We ran PET-OMat-S (machine-learned potential) on a 2D form of HfSeTe (remark: doubtful: it includes the strain energy of another functional's geometry) and found that its E_f is -1.08 eV per atom.

We ran DFT (PBEsol) on trigonal Cd2K2PSb in P3m1 (remark: doubtful: it includes the strain energy of another functional's geometry) and found that its E_f is -0.24 eV per atom.

We ran r2SCAN+rVV10 on a 2D form of Ga2SeS (bilayer, parallel stacking, S above a hollow site) and found that its calculated smallest direct gap is 2.143 eV.

We ran GFN1-xTB (tight binding) on cubic aluminum phosphide and found that its average volume per atom is 21.5 A^3/atom.

When cubic In2Ca in Fd-3m is calculated with DFT (PBEsol), the DOS near E_F (about ±0.4 eV) is 0.483 states/eV per atom.

When trigonal AlGaNAs in P3m1 is calculated with DFT (PBEsol), the average volume per atom is 16.4 A^3/atom.

When a 2D form of SnS2 (tin disulfide) (2L, parallel, top-layer S over bottom-layer Sn) is calculated with r2SCAN+rVV10, the calculated energy band gap is 1.64 eV.

When alpha2-GaTi3 is calculated with DFT (PBEsol), the average volume per atom is 15.7 A^3/atom. In experiments on it, the volume is 16.54 Å³/atom (diffraction).

We ran PET-OMat-S (machine-learned potential) on trigonal Sn2Pd2Ni2AuAg in P3m1 (m/n superlattice, m = 2, n = 2) and found that its average volume per atom is 18.8 A^3/atom.

We ran DFT (LDA) on a 2D form of Bi2Te3 (bismuth telluride) (bilayer, parallel stacking, Te over Te) and found that its VBM depth below vacuum is 5.28 eV.

When monoclinic Mo2NbTaS8 in Pm (m/n superlattice, m = 2, n = 2) is calculated with r2SCAN+D3(BJ), the mean Nb–neighbor distance (6 nearest neighbors) is 2.451 Å and the mean Ta–neighbor distance (6 nearest neighbors) is 2.445 Å.

We ran SevenNet-0 (machine-learned potential) on Li2CuHgSb2 in P3m1 (2 + 2 superlattice) and found that its average volume per atom is 21.4 A^3/atom.